MgSnO3 in No. 155 (under uniaxial strain of -1.2% in the [11-20] direction) was studied in HSE06@PBE, where its theoretical smallest direct gap equals 4.052 eV.
vacancy-ordered double perovskite Cs2PtCl6 in Fm-3m (-0.5% uniaxial strain along [111]) was studied in HSE06@PBE, where its theoretical smallest direct gap equals 3.404 eV. As measured, unstrained Cs2PtCl6 (Fm-3m) has an optical gap of 2.16 eV (powder).
LiNbO3 in No. 12 was studied in HSE06@PBE, where its theoretical smallest direct gap equals 5.614 eV. Measurements on LiNbO3 (R3c) find a smallest direct gap of 3.9 eV (single crystal, 298 K, direct transition).
Within HSE06@PBE, ordered Ga0.5Al0.5N in No. 8 (-2% (010) biaxial strain) is found to have a theoretical smallest direct gap of 4.199 eV.
Within GW (G0W0@PBEsol), ordered In0.5Ga0.5S in No. 187 is found to have a theoretical smallest direct gap of 1.896 eV.
Within r²SCAN, Hf2GeSiO8 in No. 12 is found to have a theoretical smallest direct gap of 2.254 eV.
Within PBE0, InGaAlN3 in No. 9 (under uniaxial strain of +0.8% in the [010] direction) is found to have a theoretical smallest direct gap of 3.387 eV.
Within r²SCAN+D3(BJ), HfSn3S8 in No. 12 ((100) plane strained biaxially by +1.5%, remaining dimensions unchanged) is found to have a theoretical smallest direct gap of 1.263 eV.
Within PBE, ordered Sc0.5In0.5N in No. 166 (+1% (0001) biaxial strain) is found to have a theoretical smallest direct gap of 2.136 eV.
Within PBE0, cubic PbTiO3 in Pm-3m is found to have a theoretical smallest direct gap of 3.515 eV.
BaSrTi2O6 in No. 123 (+2.4% (100) biaxial strain) was studied in PBE0, where its theoretical smallest direct gap equals 4.127 eV. Experiment gives BaSrTi2O6 (alloy, Pm-3m) a smallest direct gap of 3.96 eV (film, optical transmittance).
Within LDA (VWN), K2NiF4-type Sr2SnO4 in No. 139 (+0.75% (001) biaxial strain) is found to have a theoretical smallest direct gap of 2.757 eV. As measured, unstrained Sr2SnO4 (Cmce) has an optical gap of 4.6 eV (roughly, at an unstated temperature, by optical absorption).